- Ag2Au2TeSe (space group Amm2): vdW-DF calculated electronic band gap 0.00 eV
- PbCdTe2 (lead cadmium telluride) (space group P3m1, no. 156), at 1.5 GPa: HSE06 hybrid DFT calculated electronic band gap 0.84 eV
- HfZrO4 (hafnium zirconium oxide) (space group Cmmm, no. 65): SevenNet-0 (machine-learned potential) (remark: without LO-TO splitting) top zone-centre optical mode 728 cm-1
- TaMoS2Se2 (space group P3m1, no. 156), at 1.5 GPa: PBE+D3(BJ) cell volume per atom 18.8 Å3/atom
- Al2CTe (space group R3m): SevenNet-l3i5 (machine-learned potential) bulk modulus K 66 GPa
- HNiS2 (space group Cmcm, no. 63), on the lattice of HFeS2: DFT-LDA density of states within about 0.2 eV of the Fermi energy 0.384 states/eV per atom
- Cs2SiSe3 (space group C2/m, no. 12), +3.6% shear strain between [001] and [010]: DFT (PBEsol) calculated minimum direct energy gap 2.237 eV
- CoZnO2 (cobalt zinc oxide) (space group R-3m, no. 166), started as R-3m: DFT (PBE) (remark: not the ground state) magnetic moment per atom 0.75 μ_B/atom
- HfTiO4 (hafnium titanium oxide) (space group P-4m2, no. 115): DFT (PBEsol) enthalpy of formation -3.30 eV per atom; vs experiment: HfTiO4 (orthorhombic alpha-PbO2 type, disordered, Pbcn): formation enthalpy = -2034 kJ/mol (powder, 298 K, oxide-melt solution calorimetry with tabulated oxide enthalpies)
- Y-Au-Tl compound YAu2Tl (space group Fm-3m, no. 225): revTPSS density of states within about 0.2 eV of the Fermi energy 0.433 states/eV per atom, Fermi-surface average of vF 8.563 10⁵ m/s
- ZrNbO4 (zirconium niobium oxide) (space group P2_1, no. 4): r2SCAN+rVV10 (remark: doubtful) density of states within about 0.4 eV of the Fermi energy 0.393 states/eV per atom
- K2OsCl5Br (space group I4mm, no. 107): r2SCAN meta-GGA magnetic moment per atom 0.22 μ_B/atom
- MgTiO3 (magnesium titanium oxide) (space group C2/c, no. 15): rigid-ion Morse (force field) lowest zone-centre optic mode frequency (negative when imaginary) 115.6 cm-1
- Fe-Pt-Pd compound Fe4Pt3Pd (space group Cmmm, no. 65), -0.5% biaxial strain in the (010) plane: DFT (PBE) magnetic moment per atom 1.64 μ_B/atom
- BaSrZr2O6 (space group Fm-3m), at 16 GPa: DFT (PBE) electron effective mass m* 0.47 m_e
- Sn2HfRuO6 (tin hafnium ruthenium oxide) (space group P4/mmm, no. 123): DFT (PBEsol) enthalpy of formation -1.72 eV per atom